anti-Ruddlesden–Popper Ca₄Bi₂O (+3% shear strain between [100] and [001]) was studied in DFT (PBEsol) (remark: without LO-TO splitting), where its maximum zone-center phonon frequency (no LO-TO splitting) equals 313 cm^-1.
Within AK13, ZrGeO4 [I-4m2] is found to have an average high-frequency dielectric constant of 3.983, a n_avg (long-wavelength limit, mean over directions) of 1.996 and a signed birefringence (nε − nω) of 0.024.
Mg₂SeTe [R3m, #160] was studied in PET-OMAD-S (machine-learned potential), where its mean atomic volume equals 30 Å3/atom.
Ga₆P₂AsSb₃ [P3m1, #156] was studied in r²SCAN+SOC, where its ΔEf equals -0.3 eV per atom.
CdSnZn₂Te₄ [I4̄, #82] was studied in DFT-LDA (remark: doubtful: it includes the strain energy of another functional's geometry), where its ΔEf equals -0.2 eV per atom.
Within DFT (PBEsol), NaGeP [R3m, #160] is found to have a mean atomic volume of 21 Å3/atom.
LaRu2Si2N [I4/mmm] (+3% uniaxial strain along [110]) was studied in r2SCAN meta-GGA, where its cell length a equals 4.162 angstrom, its lattice parameter c equals 11.25 angstrom, its D_calc equals 7.016 g cm⁻³, its nearest-neighbor distance averaged over all atoms equals 2.129 angstrom, its shortest Si–neighbor distance in the first coordination shell equals 1.730 angstrom and its maximum distance from Si to its first-shell neighbors equals 1.730 angstrom.
Within MACE-MPA-0 (machine-learned potential), Ba₂CaZn₃O₃S₃ [R3, #146] is found to have a bulk elastic modulus of 56 GPa.
Within r²SCAN-L, Na₂TeCl₄I₂ [I4/m, #87] (remark: doubtful) is found to have a harmonic mean of the directional hole effective masses of 0.213 m₀.
Within DFT (PBEsol), Ti₃VGa₂N₂ [P3m1, #156] (remark: without LO-TO splitting) is found to have a maximum zone-center phonon frequency (no LO-TO splitting) of 631 cm^-1.
Within DFT-LDA, SbRh₃ [Pm3̄m, #221] (+2.4% biaxial strain in the (001) plane, other dimensions held) (remark: without LO-TO splitting) is found to have a maximum zone-center phonon frequency (no LO-TO splitting) of 212 cm^-1.
NiAu₈ [I4/mmm, #139] was studied in EAM (force field) (remark: without LO-TO splitting), where its maximum zone-center phonon frequency (no LO-TO splitting) equals 142 cm^-1.
Within HISS, HgCd₄S₂Te₃ [R3m, #160] is found to have a calculated bandgap energy of 0.7 eV.
Within DFT-LDA, FeRu₃Al₈ [Immm, #71] is found to have a mean atomic volume of 13 Å3/atom.
Within HISS, cadmium cyanamide [R3̄m, #166] (-1.5% uniaxial strain along [11-20]) is found to have a calculated bandgap energy of 4.2 eV.
MnRh₂ [C2/m, #12] was studied in DFT (PBEsol) (remark: not the ground state), where its polycrystalline longitudinal sound velocity equals 5.895 km/s, its transverse wave speed cT in a polycrystalline solid equals 3.414 km/s and its Debye temperature from elastic constants equals 478.8 K.
La₄O [Pm3̄m, #221] was studied in HISS, where its lowest Γ-point phonon frequency excluding acoustic modes (imaginary reported as negative) equals 76.28 cm^-1.
Pd₂CuSn₄ [R3̄m, #166] was studied in WC, where its mean atomic volume equals 21 Å3/atom.
Measurements on unstrained SnS (orthorhombic puckered-layer (Pmcn), Pnma) find a smallest direct gap of 1.28 eV (300 K, polarized reflection/transmission). Within r²SCAN+rVV10+SOC, tin(II) sulfide [P6₃mc, #186] (on the lattice of SnSe) is found to have a calculated minimum direct energy gap of 0.766 eV.
half-Heusler HfPtGe (+3.6% uniaxial strain along [001], other dimensions held) was studied in LDA (VWN) (remark: doubtful: the result may owe much to the strain of another method's geometry), where its calculated bandgap energy equals 0.7 eV.
BaCaW₂O₈ [I4̄m2, #119] (on the lattice of BaSrW2O8) was studied in DFT (PBEsol), where its calculated minimum direct energy gap equals 4.493 eV.
In the lab, unstrained HfO2 (P21/c) shows a highest zone-centre phonon of 773 cm⁻¹ (Raman scattering). Within DFT (PBEsol), cotunnite HfO2 [Pnma] (-1.2% biaxial strain in the (001) plane) (remark: without LO-TO splitting) is found to have a maximum zone-center phonon frequency (no LO-TO splitting) of 697 cm^-1.
Within DFT (PBEsol), AsTeS [C2/m] is found to have a lowest Γ-point phonon frequency excluding acoustic modes (imaginary reported as negative) of -29.93 cm^-1.
When CuBS2 (I-42d) is measured, the optical gap is 3.61 eV (at an unstated temperature, by diffuse reflectance, on a powder). chalcopyrite CuBS₂ (+2.25% biaxial strain in the (100) plane) was studied in HSE06 hybrid DFT, where its calculated bandgap energy equals 3.0 eV.